DFT-PBEsol run on α-silver metavanadate finished: volume = 14.3 Å³/atom; vs expt.: volume 14.08 Å³/atom (diffraction)
DFT-PBE run on Y2ScIn3 [P-3m1] finished: density = 6.18 g/cm³, cohesive energy = 3.70 eV/atom, states at Fermi level = 0.58 per eV per atom